{"formula": "Al5GaN4AsP", "sg": "P3", "xc": "DFT-LDA", "volume per atom [Å3/atom]": 13.5}
{"formula": "Ta2WMoSi8", "sg": "Cmm2, No. 35", "xc": "RPBE", "remark": "doubtful: it includes the strain energy of another functional's geometry", "formation energy from the elements [eV atom⁻¹]": -0.38}
{"formula": "Ti2NCl(11-20) slab", "sg": "P-6m2, No. 187", "case": "thickness t = 9.0 Å", "xc": "DFT (PBE)", "N(E) within ~0.2 eV of EF [states/eV per atom]": 0.728}
{"formula": "AuCuSn2", "sg": "P-3m1", "case": "(11-20) surface, 8.5 Å film", "xc": "DFT (PBEsol)", "E_vac − EF [eV]": 4.56}
{"formula": "CoNi3Si8", "sg": "Pmmm, No. 47", "xc": "GFN1-xTB (tight binding)", "volume per atom [Å3/atom]": 14.6}
{"formula": "Au3In", "case": "thin (100)-oriented layer, ~7 Å thick", "xc": "DFT (r2SCAN)", "E_vac − EF [eV]": 4.79}
{"formula": "NaSbO2", "sg": "C2/c, No. 15", "xc": "DFT (r2SCAN)", "conduction-band effective mass [mₑ]": 0.45}
{"formula": "CdZnSSe", "sg": "R3m, No. 160", "xc": "PBEsol+D3(BJ)", "calculated electronic band gap [eV]": 0.43, "experiment": "Cd0.5Zn0.5S0.5Se0.5 (wurtzite, P63mc): band gap = 2.43 eV (film, 300 K, optical transmission)"}
{"formula": "Ti2SiGe", "sg": "C2/m", "case": "(010) surface, 7.3 Å film", "xc": "DFT-LDA", "N(E) within ~0.2 eV of EF [states/eV per atom]": 0.821}
{"formula": "příbramite (CuSbSe2)", "sg": "Pnma, No. 62", "case": "(010)-oriented surface, thickness t = 4.0 Å", "xc": "PET-MAD-S 1.6 (machine-learned potential)", "surface energy γ [J m⁻²]": 0.20}
{"formula": "Cd3Br4Cl2", "sg": "P-1", "case": "sheet, 2 layers", "xc": "r²SCAN+D3(BJ)", "calculated minimum direct energy gap [eV]": 3.923}
{"formula": "NbSSe", "sg": "P-3m1", "xc": "PBE+D3(BJ)", "N(E) within ~0.2 eV of EF [states/eV per atom]": 0.886}
{"formula": "Sc2O3", "sg": "R-3", "xc": "DFT (PBEsol)", "mass density [g/cm³]": 3.775, "⟨dNN⟩ [Å]": 2.051, "lattice parameter a [Å]": 5.360, "cell parameter along the c axis [Å]": 14.63, "average distance between Sc and its 3 nearest neighbours [Å]": 2.073, "experiment": "Sc2O3 (cubic, Ia-3): density = 3.91 g/cm³ (single crystal)"}
{"formula": "SnGe4STe4", "sg": "R3m", "case": "(11-20) surface, 6.3 Å film", "xc": "hybrid DFT (HSE06)", "ionisation energy [eV]": 4.92}
{"formula": "diamond cubic Si", "sg": "Fd-3m", "case": "(111) surface, 12.6 Å film, hydrogen-capped", "xc": "DFT (PBEsol)", "electron affinity χ [eV]": 3.84}
{"formula": "1H-CaAlSi(11-20) slab", "case": "thickness t = 10.5 Å", "xc": "DFT (PBEsol)", "surface energy γ [J m⁻²]": 1.12}
{"formula": "GaSb-I", "case": "Cd(Ga) defect, on 1 of 27 sublattice sites", "xc": "DFT (PBE)", "lattice parameter a [Å]": 6.230, "average bond length at the dopant site (4 nearest neighbors) [Å]": 2.782, "change in average atomic volume [%]": 0.563}
{"formula": "TiSiO4(100) slab", "sg": "Cmmm, No. 65", "case": "thickness t = 6.3 Å", "xc": "DFT (r2SCAN)", "ionisation energy [eV]": 8.14}
{"formula": "Ni2CuSn(100) slab", "sg": "Ama2, No. 40", "case": "thickness t = 4.2 Å", "xc": "DFT (PBEsol)", "remark": "doubtful", "N(E) within ~0.2 eV of EF [states/eV per atom]": 0.627}
{"formula": "zinc-blende SnC", "sg": "F-43m, No. 216", "xc": "DFT (PBE)", "volume per atom [Å3/atom]": 16.4}
{"formula": "TiAl3-type NbGa3(100) slab", "case": "thickness t = 7.5 Å", "xc": "DFT (PBEsol)", "calculated electronic band gap [eV]": 0.00}
{"formula": "ordered W0.5Mo0.5S2", "sg": "Cmmm, No. 65", "xc": "PET-MAD-S 1.6 (machine-learned potential)", "volume per atom [Å3/atom]": 18.1}
{"formula": "ZrTiSeS5", "sg": "Pm, No. 6", "xc": "PET-OMAD-S+D3(BJ) (machine-learned potential)", "G_VRH [GPa]": 25.30, "Young's modulus (Voigt–Reuss–Hill average) [GPa]": 65.01, "isotropic Poisson ratio (VRH)": 0.285}
{"formula": "SrCaCd4Sb4(010) slab", "sg": "C2/m, No. 12", "case": "thickness t = 4.7 Å", "xc": "PET-MAD-S 1.6 (machine-learned potential)", "surface energy γ [J m⁻²]": 0.52}